DFT results

Crystal; Symmetry; System; observed; Theory; Remark; Result
Fe3CoPt3Ni5; Pmmm; +1.5% shear strain between [001] and [100]; -; PET-OMat-S (machine-learned potential); -; "elastic strain energy 1.264 meV/atom; shear stress τ 2.243 GPa"
MoSn2; P6222; +0.8% biaxial strain in the (0001) plane; -; SevenNet-l3i5 (machine-learned potential); doubtful: it relaxed to a cell whose proportions differ from the given one's by over 8%; "elastic strain energy 0.418 meV/atom; mean biaxial stress (tension positive) 0.396 GPa"
cubic LaAlO3; Pm-3m; -2% biaxial strain in the (001) plane; -; revPBE+D3(BJ); -; lowest ω_opt(Γ) (< 0 if imaginary) 177.1 1/cm
As (arsenic); -; nanosheet, +3% in-plane uniaxial strain perpendicular to the shortest lattice vector; -; HSE06; -; theoretical Eg (direct) 1.047 eV
RuSe₂ (ruthenium diselenide); Pnnm; uniaxially strained by -2.4% along [010]; -; PBEsol; -; "distance from Ru to its farthest first-shell neighbor 2.453 Å; average lateral strain 0.528 %"
Mo₂S₂SeTe; P3m1; uniaxially strained by -2% along [0001]; -; PBE+D3(BJ); -; "elastic strain energy 2.058 meV/atom; applied uniaxial stress (σ > 0 for tension) -1.605 GPa"
Hg₂ZnTe₃; Imm2; uniaxially strained by -1.5% along [100]; -; PBE; -; theoretical band gap 0.00 eV
rutile VO2; P42/mnm; -; -; SCAN; -; "density of states within about 0.2 eV of the Fermi energy 0.461 states/eV per atom; spin polarization ratio near the Fermi energy 100 %; largest on-site spin moment 1.135 Bohr magnetons"
BeCd₃S₂Se₂; P3m1; (11-20)-plane biaxial strain: +1%; -; PW91; -; electron band mass 0.13 m_e
GeI2; -; sheet; -; PBE; -; theoretical band gap 2.20 eV
Co2Si-type dinickel germanide; -; -; -; PBE; -; "calculated density 8.762 g/cm³; average nearest-neighbour interatomic distance 2.392 Å; lattice constant a 5.160 Å; length of lattice vector b 3.833 Å; unit cell dimension c 7.282 Å; mean Ni-site bond distance (CN = 13) 2.626 Å"
VSnS₃Se; P3m1; shear strain of +1.2% between the [11-20] and [1-100] directions; -; PBE+D3(BJ); -; magnetic moment per atom 0.17 μB/atom
WMoO₆; P4mm; (001)-plane biaxial strain: +2%; -; PBE; -; "elastic strain energy 13.63 meV/atom; mean biaxial stress (tension positive) 7.807 GPa"
TaGe; P6₃/mmc; -; -; r2SCAN; -; "density of states within about 0.2 eV of the Fermi energy 0.777 states/eV per atom; avg. Fermi velocity vF 4.418 10⁵ m/s"
LiSbSe2; I41/amd; -1.5% biaxial strain in the (100) plane; -; PBE; -; "elastic strain energy 3.748 meV/atom; mean biaxial stress (tension positive) -1.751 GPa"
InBAl₂P₄; Pm; -; -; PET-OMat-S+D3(BJ) (machine-learned potential); -; enthalpy of formation -0.28 eV atom⁻¹
TiTa₃O₈; P2/m; -; -; vdW-DF2; -; "density of states within about 0.4 eV of the Fermi energy 0.446 states/eV per atom; spin polarization ratio near the Fermi energy 16.76 %; largest on-site spin moment 0.427 Bohr magnetons"
Bi₄Se₃Te₃; Pm; ε_biax = +1.5% in the (001) plane, all other strains zero; -; GFN1-xTB (tight binding); -; "elastic strain energy 4.882 meV/atom; mean biaxial stress (tension positive) 1.800 GPa"
HfZrTiN3; Imm2; +1.5% biaxial strain in the (001) plane; -; PET-MAD-S 1.6 (machine-learned potential); -; "elastic strain energy 6.711 meV/atom; mean biaxial stress (tension positive) 6.309 GPa"
Sn₂GeSiO₈; P2/m; (001)-plane biaxial strain: +4.5%; -; MACE-MPA-0 (machine-learned potential); -; "elastic strain energy 40.16 meV/atom; mean biaxial stress (tension positive) 13.07 GPa"
wurtzite GaP; P63mc; -; GaP (F-43m): volume 20.24 Å³/atom (diffraction); PBEsol; -; atomic volume 20.0 Å^3/atom
Mg4Zn3O7; Cm; +3% uniaxial strain along [001]; -; PBEsol; -; "distance from Mg to its farthest first-shell neighbor 2.133 Å; average lateral strain -0.618 %"
h-scandium mononitride; P6₃/mmc; -; ScN (cubic, Fm-3m): density 4.21 g/cm³ (theoretical density); PBEsol; -; "calculated density 3.726 g/cm³; average nearest-neighbour interatomic distance 2.131 Å; lattice constant a 3.692 Å; unit cell dimension c 4.454 Å; mean Sc-site bond distance (CN = 4) 2.155 Å"
Mg₃GeO₄; Cm; -; -; rev-vdW-DF2; -; atomic volume 10.9 Å^3/atom
TaNb3P4; C2/m; -; -; PBE; -; atomic volume 16.4 Å^3/atom
MnFeB8; P2/m; -; -; PBE; -; atomic volume 7.2 Å^3/atom
Ta₂VC₃; I4/mmm; (001)-plane biaxial strain: +1.5%; -; PET-OMat-S (machine-learned potential); -; atomic volume 10.9 Å^3/atom
Hg₂AsF; R3m; P = 3 GPa; -; PBE; -; theoretical band gap 0.00 eV
ZrPtSe4; P2/m; +3% uniaxial strain along [100], other dimensions held; -; PBE0; -; theoretical Eg (direct) 1.560 eV
BaFe₂S₄; P6₃22; -; -; LAK; -; theoretical Eg (direct) 1.566 eV
α-cobalt diiodide; P-3m1; -; -; r2SCAN+rVV10; "not the ground state; without LO-TO splitting"; ω_max(Γ) 157 1/cm
SnSi₂O₆; C222; P = 3 GPa; -; PBEsol; doubtful; direction-averaged hole mass mh (harmonic mean) 1.764 m_e